Simulation summary

With PET-MAD-S 1.6 (machine-learned potential), we obtain for hexagonal Ti<sub>2</sub>PtPdGa<sub>2</sub> [P-6m2] a shear modulus (Hill average) of 53.32 GPa, a Young's modulus (Hill average) of 142.9 GPa, an elastic constant C11 of 269.9 GPa, an elastic constant C12 of 132.0 GPa, an elastic constant C13 of 95.75 GPa and an elastic constant C33 of 187.9 GPa. With DFT (PBEsol), we obtain for Rb2In2PbSn [P4mm] a shear modulus (Hill average) of 9.23 GPa, a Young's modulus (Hill average) of 23.75 GPa, an elastic constant C11 of 34.99 GPa, an elastic constant C12 of 20.70 GPa, an elastic constant C13 of 9.79 GPa and an elastic constant C33 of 23.73 GPa. Calculations on cubic calcium silicofluoride [Fm-3m] with DFT (LDA) yield a shear modulus (Hill average) of 30.43 GPa, a Young's modulus (Hill average) of 80.83 GPa, an elastic constant C11 of 204.6 GPa, an elastic constant C12 of 15.27 GPa and an elastic constant C44 of 10.69 GPa. Calculations on tetragonal ScZn<sub>2</sub>Al [P4/mmm] with PET-OMat-S (machine-learned potential) yield a shear modulus (Hill average) of 48.00 GPa, a Young's modulus (Hill average) of 119.7 GPa, an elastic constant C11 of 142.0 GPa, an elastic constant C12 of 19.85 GPa, an elastic constant C13 of 68.80 GPa and an elastic constant C33 of 112.4 GPa. Calculations on rhombohedral ordered In<sub>0.2</sub>Al<sub>0.8</sub>P<sub>0.6</sub>Sb<sub>0.4</sub> [R3m] with PET-OMAD-S (machine-learned potential) yield a shear modulus (Hill average) of 28.96 GPa, a Young's modulus (Hill average) of 75.46 GPa, an elastic constant C11 of 105.5 GPa, an elastic constant C12 of 44.37 GPa, an elastic constant C13 of 38.30 GPa and an elastic constant C33 of 121.9 GPa. Calculations on tetragonal Rb<sub>2</sub>CaBr<sub>2</sub>I<sub>2</sub> [I4/mmm] with SevenNet-0 (machine-learned potential) yield a shear modulus (Hill average) of 3.37 GPa, a Young's modulus (Hill average) of 9.27 GPa, an elastic constant C11 of 28.03 GPa, an elastic constant C12 of 6.27 GPa, an elastic constant C13 of 5.38 GPa and an elastic constant C33 of 23.28 GPa. Calculations on tetragonal AgAl<sub>3</sub>As<sub>2</sub>Te<sub>2</sub> [P-4m2] with DFT (PBEsol) yield a shear modulus (Hill average) of 24.15 GPa, a Young's modulus (Hill average) of 63.89 GPa, an elastic constant C11 of 100.9 GPa, an elastic constant C12 of 29.68 GPa and an elastic constant C13 of 48.61 GPa. Calculations on rhombohedral CsYSe<sub>2</sub> [R-3m] with PET-OMAD-S (machine-learned potential) yield a shear modulus (Hill average) of 23.51 GPa, a Young's modulus (Hill average) of 58.34 GPa, an elastic constant C11 of 65.47 GPa, an elastic constant C12 of 18.67 GPa, an elastic constant C13 of 24.08 GPa and an elastic constant C33 of 74.29 GPa. Calculations on tetragonal ordered CdGe<sub>0.5</sub>Si<sub>0.5</sub>P<sub>2</sub> [I-4] with PET-OMAD-S (machine-learned potential) yield a shear modulus (Hill average) of 35.65 GPa, a Young's modulus (Hill average) of 92.53 GPa, an elastic constant C11 of 112.4 GPa, an elastic constant C12 of 60.97 GPa, an elastic constant C13 of 60.12 GPa and an elastic constant C33 of 100.1 GPa. With DFT (PBEsol), we obtain for Rb3SeO4F [P-43m] a shear modulus (Hill average) of 13.21 GPa, a Young's modulus (Hill average) of 34.30 GPa, an elastic constant C11 of 41.95 GPa, an elastic constant C12 of 21.65 GPa and an elastic constant C44 of 15.75 GPa. With SevenNet-l3i5 (machine-learned potential), we obtain for CsRbTeF6 [P3] a shear modulus (Hill average) of 7.71 GPa, a Young's modulus (Hill average) of 20.36 GPa, an elastic constant C11 of 30.93 GPa, an elastic constant C12 of 17.34 GPa, an elastic constant C13 of 12.75 GPa and an elastic constant C33 of 25.35 GPa. With PET-MAD-S 1.6 (machine-learned potential), we obtain for MgTl2ZnF6 [Fm-3m] a shear modulus (Hill average) of 36.65 GPa, a Young's modulus (Hill average) of 95.13 GPa, an elastic constant C11 of 122.3 GPa, an elastic constant C12 of 56.46 GPa, an elastic constant C44 of 39.36 GPa and a Poisson's ratio (Hill average) of 0.298. With PET-OMAD-S (machine-learned potential), we obtain for titania(B) a shear modulus (Hill average) of 61.57 GPa, a Young's modulus (Hill average) of 166.3 GPa, a Poisson's ratio (Hill average) of 0.351, a longitudinal speed of sound in a polycrystal of 8.450 km/s, a transverse speed of sound in a polycrystal of 4.053 km/s and an elastic Debye temperature of 596.1 K. When TiO2 (P42/mnm) is measured, the longitudinal speed of sound is 9.26 km/s (Voigt-Reuss-Hill average of measured elastic constants) and the Debye temperature is 781 K (from elastic constants, from Voigt-Reuss-Hill speeds of measured elastic constants). When TiO2 (phase not stated) is measured, the Young's modulus is 282 GPa (bulk), the Poisson's ratio is 0.27 and the transverse speed of sound is 5.15 km/s (isotropic average). When TiO2 (rutile, P42/mnm) is measured, the shear modulus is 111 GPa. With PET-MAD-S 1.6 (machine-learned potential), we obtain for AgHg2AlS4 [I-42m] a shear modulus (Hill average) of 16.84 GPa, a Young's modulus (Hill average) of 46.14 GPa, an elastic constant C11 of 76.70 GPa, an elastic constant C12 of 53.91 GPa, an elastic constant C13 of 52.03 GPa and an elastic constant C33 of 65.12 GPa. Calculations on rhombohedral CaFe<sub>2</sub>HfO<sub>6</sub> [R3] with DFT (PBEsol) (remark: not the ground state; doubtful) yield a shear modulus (Hill average) of 65.40 GPa, a Young's modulus (Hill average) of 173.3 GPa, an elastic constant C11 of 300.7 GPa, an elastic constant C12 of 163.9 GPa, an elastic constant C13 of 110.1 GPa and an elastic constant C33 of 186.1 GPa. With PET-MAD-S 1.6+D3(BJ) (machine-learned potential), we obtain for monoclinic ordered In<sub>0.75</sub>Ga<sub>0.25</sub>Sb [Pm] a shear modulus (Hill average) of 22.16 GPa, a Young's modulus (Hill average) of 57.14 GPa, a Poisson's ratio (Hill average) of 0.289, a Vickers hardness (empirical estimate) of 3.346 GPa, a longitudinal speed of sound in a polycrystal of 3.624 km/s and a transverse speed of sound in a polycrystal of 1.974 km/s. Calculations on monoclinic silicon diselenide [Cc] with DFT (PBEsol) yield a shear modulus (Hill average) of 13.90 GPa, a Young's modulus (Hill average) of 33.79 GPa, a Poisson's ratio (Hill average) of 0.216, a longitudinal speed of sound in a polycrystal of 3.164 km/s and a transverse speed of sound in a polycrystal of 1.905 km/s. With PET-OMAD-S (machine-learned potential), we obtain for monoclinic Ge<sub>2</sub>SnTe<sub>2</sub>S<sub>2</sub> [Cm] a shear modulus (Hill average) of 14.81 GPa, a Young's modulus (Hill average) of 38.95 GPa, a highest zone-centre vibration of the computed cell of 255.9 cm⁻¹, an energy of mixing from Ge2SnTe4 and Ge2SnS4 in the C2/m structure of 18.15 meV/atom, a Poisson's ratio (Hill average) of 0.315 and a longitudinal speed of sound in a polycrystal of 3.139 km/s. Calculations on tetragonal ordered Sr<sub>2.5</sub>Ca<sub>0.5</sub>SnO [I4/mmm] with MACE-MPA-0 (machine-learned potential) yield a shear modulus (Hill average) of 37.16 GPa, a Young's modulus (Hill average) of 88.39 GPa, a highest zone-centre vibration of the computed cell of 295.9 cm⁻¹, an energy of mixing from Ca3SnO and Sr3SnO in the Pm-3m structure of 11.12 meV/atom, a Poisson's ratio (Hill average) of 0.189 and a longitudinal speed of sound in a polycrystal of 4.567 km/s. With MACE-MPA-0 (machine-learned potential), we obtain for hexagonal TaW<sub>2</sub>N<sub>3</sub> [P6<sub>3</sub>mc] a shear modulus (Hill average) of 39.55 GPa, a Young's modulus (Hill average) of 111.0 GPa, an elastic constant C11 of 265.8 GPa, an elastic constant C12 of 180.9 GPa, an elastic constant C13 of 158.6 GPa and an elastic constant C33 of 213.6 GPa. Calculations on monoclinic MgAuF<sub>4</sub> [P2<sub>1</sub>/c] with SevenNet-l3i5 (machine-learned potential) yield a shear modulus (Hill average) of 23.88 GPa, a Young's modulus (Hill average) of 63.87 GPa, a Poisson's ratio (Hill average) of 0.337, a longitudinal speed of sound in a polycrystal of 4.000 km/s, a transverse speed of sound in a polycrystal of 1.982 km/s and an elastic Debye temperature of 278.0 K. With PET-MAD-S 1.6 (machine-learned potential), we obtain for cubic PbTiF<sub>6</sub> [Fm-3m] a shear modulus (Hill average) of 15.38 GPa, a Young's modulus (Hill average) of 42.03 GPa, an elastic constant C11 of 129.9 GPa, an elastic constant C12 of 13.83 GPa, an elastic constant C44 of 3.43 GPa and a Poisson's ratio (Hill average) of 0.367. Calculations on CsRbNa2S2 [P4mm] with SOGGA11 yield a shear modulus (Hill average) of 4.90 GPa, a Young's modulus (Hill average) of 12.59 GPa, an elastic constant C11 of 28.66 GPa, an elastic constant C12 of 0.18 GPa and an elastic constant C13 of 7.31 GPa. With DFT (PBEsol), we obtain for tetragonal Cd<sub>2</sub>AsAt [I-42d] a shear modulus (Hill average) of 9.72 GPa, a Young's modulus (Hill average) of 26.58 GPa, an elastic constant C11 of 39.91 GPa, an elastic constant C12 of 29.09 GPa, an elastic constant C13 of 29.72 GPa and an elastic constant C33 of 46.22 GPa. With DFT (PBEsol), we obtain for tetragonal LaLuV<sub>2</sub>O<sub>8</sub> [I-4m2] a shear modulus (Hill average) of 43.58 GPa, a Young's modulus (Hill average) of 117.4 GPa, an elastic constant C11 of 225.0 GPa, an elastic constant C12 of 45.45 GPa and an elastic constant C13 of 83.30 GPa. With DFT (PBEsol), we obtain for trigonal Hg<sub>6</sub>SSe<sub>2</sub>Te<sub>3</sub> [P3m1] a shear modulus (Hill average) of 13.14 GPa, a Young's modulus (Hill average) of 35.98 GPa, an elastic constant C11 of 63.61 GPa, an elastic constant C12 of 40.04 GPa, an elastic constant C13 of 32.42 GPa and an elastic constant C33 of 76.98 GPa. With MACE-MPA-0 (machine-learned potential), we obtain for hexagonal Pt<sub>3</sub>Ni<sub>3</sub>Ge<sub>2</sub>Si [P-62m] a shear modulus (Hill average) of 42.14 GPa, a Young's modulus (Hill average) of 117.1 GPa, an elastic constant C11 of 231.8 GPa, an elastic constant C12 of 141.8 GPa, an elastic constant C13 of 159.4 GPa and an elastic constant C33 of 203.6 GPa. Calculations on rhombohedral NaAcSeTe [R3m] with PET-OMat-S (machine-learned potential) yield a shear modulus (Hill average) of 13.71 GPa, a Young's modulus (Hill average) of 35.06 GPa, an elastic constant C11 of 56.66 GPa, an elastic constant C12 of 20.44 GPa, an elastic constant C13 of 15.61 GPa and an elastic constant C33 of 31.90 GPa. Calculations on Cd5HgS4Se2 [P3m1] with Stillinger-Weber (force field) yield a shear modulus (Hill average) of 34.71 GPa, a Young's modulus (Hill average) of 87.19 GPa, an elastic constant C11 of 108.1 GPa, an elastic constant C12 of 37.27 GPa, an elastic constant C13 of 33.19 GPa and an elastic constant C33 of 112.5 GPa. With PET-MAD-S 1.6 (machine-learned potential), we obtain for orthorhombic HfTaV [Imma] a shear modulus (Hill average) of 59.57 GPa, a Young's modulus (Hill average) of 155.2 GPa, a Poisson's ratio (Hill average) of 0.303, a longitudinal speed of sound in a polycrystal of 4.098 km/s, a transverse speed of sound in a polycrystal of 2.180 km/s and an elastic Debye temperature of 276.1 K. Calculations on trigonal RbSnAs [P3m1] with PET-OMat-S+D3(BJ) (machine-learned potential) yield a shear modulus (Hill average) of 15.10 GPa, a Young's modulus (Hill average) of 38.13 GPa, an elastic constant C11 of 52.41 GPa, an elastic constant C12 of 16.50 GPa, an elastic constant C13 of 14.80 GPa and an elastic constant C33 of 44.59 GPa. With PET-MAD-S 1.6 (machine-learned potential), we obtain for trigonal RbZnBiF<sub>6</sub> [P312] a shear modulus (Hill average) of 9.82 GPa, a Young's modulus (Hill average) of 26.53 GPa, an elastic constant C11 of 56.90 GPa, an elastic constant C12 of 40.70 GPa, an elastic constant C13 of 19.01 GPa and an elastic constant C33 of 27.90 GPa.